First-principles data

DFT (r2SCAN) run on Zn2SbTi3O8 [R-3m, No. 166], +2% biaxial strain parallel to (10-10) finished: volume = 11.8 Å³/atom
vdW-DF-C09 run on VAu3 [Pm-3m], on the lattice of VRh3 finished: density of states within about 0.2 eV of the Fermi level = 0.795 states/eV per atom, mean Fermi velocity = 2.763 10⁵ m/s, spin polarisation near the Fermi level = 24.78 %, shear modulus (Hill average) = 47.30 GPa, Young's modulus (Hill average) = 137.3 GPa, elastic constant C11 = 480.9 GPa
DFT-PBEsol run on PtAu4 [Immm, No. 71] finished: formation energy = 0.02 eV/atom
rigid-ion Morse (force field) run on ilmenite-type ZnGeO3 [R-3], -0.75% biaxial strain in the (11-20) plane finished: energy relative to the unstrained cell = 1.290 meV/atom, mean in-plane stress, positive in tension = -2.856 GPa
DFT (r2SCAN) run on orthorhombic Bi2Se3 [Pnma, No. 62], +1.5% biaxial strain parallel to (001) finished: hole mass (harmonic mean over directions) = 0.539 m_e, energy relative to the unstrained cell = 1.858 meV/atom, mean in-plane stress, positive in tension = 0.682 GPa [measured: unstrained Bi2Se3 (R-3m): hole mass = 0.12 m_e]
DFT-PBEsol run on Y3AlTe6 [R-3], at 4 GPa finished: volume = 28.2 Å³/atom
PBE0@PBE run on Mg2GeSiO6 [Cc, No. 9], ε_[001] = -1.2%, uniaxial finished: theoretical smallest direct gap = 6.288 eV
DFT (r2SCAN) run on RuNi3Co2 [P3m1] finished: volume = 11.3 Å³/atom
optB86b-vdW run on ScSb [P4/mmm, No. 123] finished: theoretical band gap = 0.00 eV
DFT (r2SCAN) run on Nb3InC [Cmcm, No. 63] finished: volume = 16.4 Å³/atom
HSE12s+SOC run on Zn2GaMg [Pmma], -1% uniaxial strain along [001] finished: density of states within about 0.2 eV of the Fermi level = 0.271 states/eV per atom
DFT (LDA) run on C3Si [Pmma, No. 51] finished: volume = 7.9 Å³/atom
rVV10 run on Au4Ag2In3 [C2/m, No. 12] finished: density of states within about 0.2 eV of the Fermi level = 0.293 states/eV per atom
r2SCAN-L run on Pd2Te3 [R-3m, No. 166] (remark: doubtful) finished: density of states within about 0.2 eV of the Fermi level = 0.403 states/eV per atom
WC run on CsCl-type RhIn [Pm-3m, No. 221], +3% biaxial strain parallel to (001) finished: theoretical band gap = 0.00 eV
DFT (r2SCAN) run on full-Heusler ZrCo2Ga, -1% biaxial strain parallel to (001) finished: volume = 13.6 Å³/atom
PET-OMat-S (machine-learned potential) run on CaPdPb4 [Cmcm, No. 63] finished: shear modulus (Hill average) = 7.76 GPa, Young's modulus (Hill average) = 21.93 GPa, Poisson's ratio (Hill average) = 0.412, longitudinal speed of sound in a polycrystal = 2.345 km/s, transverse speed of sound in a polycrystal = 0.907 km/s, elastic Debye temperature = 100.1 K
DFT (r2SCAN) run on Bi2S3 [Pccn], +2.4% biaxial strain in the (001) plane, other dimensions held finished: electron effective mass = 0.37 m_e [measured: Bi2S3 (Pnma): electron mass = 0.76 m_e (polycrystal, 3.4e+19 carriers per cm³, 295 K)]
DFT (LDA) run on BaScB2O6 [R-3, No. 148], ε_[1-100] = +1%, uniaxial finished: density of states within about 0.2 eV of the Fermi level = 0.498 states/eV per atom
PET-MAD-S 1.6+D3(BJ) (machine-learned potential) run on In3Al2Sb2As3 [Imm2] finished: bulk modulus = 56 GPa
vdW-DF2 run on Zr3NiLiCuAl3 [P-62c, No. 190] finished: volume = 17.4 Å³/atom
r2SCAN+D3(BJ) run on Al2PAs [R-3m, No. 166] (remark: doubtful: it includes the strain energy of another functional's geometry) finished: formation energy = -0.32 eV/atom
DFT-PBEsol run on Pb2GeO4 [Pnma, No. 62] finished: theoretical smallest direct gap = 2.747 eV
DFT-PBEsol run on Li2Si3O7 [Pbcm, No. 57], ε_[100] = -1.6%, uniaxial finished: volume = 12.0 Å³/atom [measured: unstrained Li2Si3O7 (Pbcm): volume = 11.95 Å³/atom (298 K, diffraction)]